Computed values

r2SCAN meta-GGA run on TaFeSi2 (Pbam) finished: net spin moment = 0.00 μ_B/atom
DD-r2SCANH with spin-orbit coupling run on zirconium nitride (Zr3N4) (R-3m) finished: calculated E_g = 1.97 eV [experiment: Zr3N4 (phase not stated): band gap = 2.2 eV (approximate value)]
HSE06 hybrid DFT run on K3TlSe2 (I-42d) finished: volume = 37.7 Å³/atom
r2SCAN+U run on titanium vanadium molybdenum oxide (TiV2MoO10) (P2_1) finished: bulk modulus = 41 GPa
r2SCAN+rVV10 run on CsBa6Ti3Ru2O18 (P-3m1) finished: volume = 15.5 Å³/atom
r2SCAN meta-GGA run on intermetallic Ta2ReCoAl2 (C2/m) finished: calculated density = 12.31 g/cm³, E_hull (compound itself excluded from the hull) = 129 meV per atom, E_coh = 6.24 eV atom⁻¹, density of states at the Fermi energy = 0.66 per eV per atom
HSE06 hybrid DFT run on calcium manganese tin oxide (Ca3Mn3SnO8) (R-3m) finished: maximum magnetic moment on an individual atom = 4.33 μ_B, saturation magnetic polarisation J_s = 0.00 T, energy of the lowest non-ferromagnetic order relative to the ferromagnetic state = -16 meV per magnetic atom
r2SCAN meta-GGA run on Mn2Pd (I4/mmm) finished: volume = 14.9 Å³/atom
r2SCAN meta-GGA run on hafnium antimonide (Hf2Sb) (I4/mmm), (118) facet finished: surface energy per unit area = 1.42 J/m^2
r2SCAN meta-GGA run on KCr20S32 (C2/m), (001) surface finished: ΔE_H2O* (r2SCAN) = -0.64 eV
r2SCAN+rVV10 run on Mg2MnN2 (C2/m) finished: maximum magnetic moment on an individual atom = 3.12 μ_B, saturation magnetic polarisation J_s = 0.00 T, energy of the lowest non-ferromagnetic order relative to the ferromagnetic state = -152 meV per magnetic atom
r2SCAN meta-GGA run on intermetallic HfFeCo (Imma) finished: calculated density = 11.54 g/cm³, E_hull (compound itself excluded from the hull) = 49 meV per atom, E_coh = 5.52 eV atom⁻¹, density of states at the Fermi energy = 0.62 per eV per atom
r2SCAN meta-GGA run on Na2ThOs4Si2P2 (P4/nmm) (remark: the magnetic order is undecided) finished: maximum magnetic moment on an individual atom = 0.08 μ_B, saturation magnetic polarisation J_s = 0.02 T, absolute spin polarisation at the Fermi level = 8 %
DFT (PBEsol) run on Rh2Au2Hg2Cd3 (Cmmm) finished: volume = 17.8 Å³/atom
r2SCAN meta-GGA run on KBiO(SO4) (P-1) finished: volume = 16.1 Å³/atom
r2SCAN+rVV10 run on gallium selenide (Ga2Se5) (C2) finished: calculated density = 5.03 g/cm³, E_hull (compound itself excluded from the hull) = 29 meV per atom, E_coh = 3.26 eV atom⁻¹
r2SCAN+U run on VO2(M1) (P21/c) finished: volume = 9.8 Å³/atom [experiment: volume = 9.84 Å³/atom (diffraction)]
r2SCAN+rVV10 run on lithium magnesium zinc phosphide (Li2MgZnP2) (I-42d) finished: calculated density = 2.76 g/cm³, E_hull (compound itself excluded from the hull) = 17 meV per atom, E_coh = 3.06 eV atom⁻¹
r2SCAN meta-GGA run on BaGa4O7 (P63/m) finished: net spin moment = 0.00 μ_B/atom
r2SCAN meta-GGA run on Hf6N (R-3), (11-23) surface finished: work function φ = 3.97 eV
r2SCAN meta-GGA run on copper vanadium oxide (CuV2O6) (P2_1/c), (120) facet finished: surface energy per unit area = 0.57 J/m^2
r2SCAN+rVV10 run on CrGeTeO8 (C2221) finished: volume = 15.5 Å³/atom
r2SCAN+rVV10 run on TlZr2AsSe2 (P-3m1) finished: calculated density = 7.26 g/cm³, E_hull (compound itself excluded from the hull) = 17 meV per atom, E_coh = 5.04 eV atom⁻¹, density of states at the Fermi energy = 0.26 per eV per atom
r2SCAN meta-GGA run on La18Pd15ZnSn14 (Amm2) finished: calculated density = 7.84 g/cm³, E_hull (compound itself excluded from the hull) = 95 meV per atom, E_coh = 4.60 eV atom⁻¹, density of states at the Fermi energy = 0.66 per eV per atom
r2SCAN meta-GGA run on tungsten silicide (WSi2) (Fddd), (101) facet finished: surface energy per unit area = 1.75 J/m^2
r2SCAN meta-GGA run on Rb2Pd3S4 (Fmmm), neutral S vacancy finished: net magnetic moment of the vacancy supercell relative to the pristine supercell = 0.00 μ_B
r2SCAN+rVV10 run on silver telluride (Ag10Te) (I4/mmm) finished: net spin moment = 0.00 μ_B/atom
r2SCAN meta-GGA run on intermetallic LuTi2Ni4Pd5 (P4/mmm) finished: bulk modulus = 179 GPa
r2SCAN meta-GGA run on Mg2FeTi3N6 (P21/m) finished: ΔH_f = -1.38 eV atom⁻¹
HSE06 hybrid DFT run on CuSc5Hf2Ta8O32 (C2) finished: net spin moment = 0.00 μ_B/atom
HSE06 hybrid DFT run on cesium magnesium fluoride (Cs2MgF4) (I4/mmm) finished: calculated E_g = 8.45 eV
r2SCAN meta-GGA run on intermetallic Co5Ir (P-3m1) finished: volume = 11.7 Å³/atom